Computed values

| Compound | Space group | Method | V/N [Å³/atom] | experiment |
|---|---|---|---|---|
| K2HgTe2 | C2/m, no. 12 | PBEsol | 42.4 | - |
| Zr2Co2Zn | C2/m, no. 12 | PET-OMat-S (machine-learned potential) | 15.9 | - |
| SrAuP | P63/mmc, no. 194 | PBEsol | 22.5 | - |
| Ba3RuSb2O6 | P-3m1, no. 164 | MACE-MPA-0 (machine-learned potential) | 18.3 | - |
| Hg3Zn3Se2S2Te2 | Cm, no. 8 | PET-OMat-S (machine-learned potential) | 27.8 | - |
| Fe2PdCo6 | C2/m, no. 12 | PET-OMat-S (machine-learned potential) | 11.6 | - |
| TeSe | P212121, no. 19 | PBEsol | 28.5 | - |
| W2Pt3Pd | Pmm2 | PET-OMAD-S (machine-learned potential) | 14.9 | - |
| AlInGa2As4 | P-42m, no. 111 | PBEsol | 24.0 | - |
| BaAg2Sn2 | I4/mmm | PET-MAD-S 1.6 (machine-learned potential) | 27.2 | volume 26.26 Å³/atom (diffraction) |
| Zr4TiZn | Cmmm, no. 65 | r2SCAN | 20.6 | - |
| SrPd2Au4 | I4/mmm, no. 139 | r2SCAN | 19.2 | - |